First-principles data

La₂AsO₂ (space group I4/mmm, #139) | MACE-MPA-0 (machine-learned potential) (remark: without LO-TO splitting) | highest-frequency Γ mode without LO–TO splitting: 451 cm⁻¹
TaRu₃ (space group Pm3̄m, #221), under uniaxial strain of +1% in the [110] direction | DFT-PBEsol | atomic volume: 14.4 Å^3/atom
matlockite-type BaFCl | SevenNet-l3i5 (machine-learned potential) | atomic volume: 24.3 Å^3/atom [lab value: volume 23.25 Å³/atom (diffraction)]
CaMgTi₂O₆ (space group I4̄2m, #121) | DFT-PBEsol | mass per unit volume: 4.000 g/cm^3 | mean nearest-neighbour (NN) spacing: 2.010 Å | unit cell dimension a: 5.272 Å | c-axis length: 7.650 Å | mean distance d_avg of the 12 nearest atoms from the Mg site: 2.669 Å